First-principles data

triclinic InPS3Se (space group P1), +3% uniaxial strain parallel to [001] by r²SCAN → theoretical bandgap 2.54 eV
Al2NP (space group R3m), at 7.5 GPa by r²SCAN (remark: without LO-TO splitting) → maximum zone-center phonon frequency (no LO-TO splitting) 699 cm^-1
hexagonal InV4SiC2 (space group P-6m2), at the lattice parameters of V4InGaC2 by PBEsol → ρ(300 K) 29.3 μΩ·cm
LaCuNiGe2 (space group I-4m2), on the lattice of LaCuAuGe2 by HSE06 → density of states N(E) averaged over approximately E_F ± 0.2 eV 0.369 states/eV per atom
Zr2TiO (space group C2/c) by r²SCAN → volume per atom 16.6 Å3/atom
orthorhombic intermetallic Y2RuNiZn (space group Imm2) by PBEsol → lowest optical phonon frequency at Γ (imaginary shown as negative) 96.80 cm^-1
monoclinic VZr2CN2 (space group Cm) by PBEsol → density of states N(E) averaged over approximately E_F ± 0.2 eV 0.756 states/eV per atom, Voigt–Reuss–Hill shear modulus 99.62 GPa, Hill-averaged Young's modulus 261.8 GPa, direction-averaged Drude plasma frequency 2.535 eV, orientation-averaged ρλ product 15.58 10⁻¹⁶ Ω m², isotropic Poisson ratio (VRH) 0.314
tetragonal lanthanum vanadium oxide LaVO4 (space group P4/nbm), P = 3 GPa by LDA → theoretical bandgap 2.49 eV [experiment: LaVO4 (monoclinic monazite, P21/c) at ambient pressure: band gap = 3.5 eV (powder)]
hexagonal potassium oxide KO (space group P63/mmc) by HSE06 → theoretical direct gap E_g,dir 4.239 eV
tetragonal intermetallic NbCo3Al2 (space group P4/mmm), P = 10 GPa by v2-sregTM → density of states N(E) averaged over approximately E_F ± 0.2 eV 0.462 states/eV per atom
monoclinic Sc2Se2O6ClF (space group Pm) by PBEsol → volume per atom 16.6 Å3/atom
monoclinic indium germanide In5Ge (space group P2/m) by r²SCAN → volumetric mass density 7.093 g/cm3, mean nearest-neighbor separation 3.088 angstrom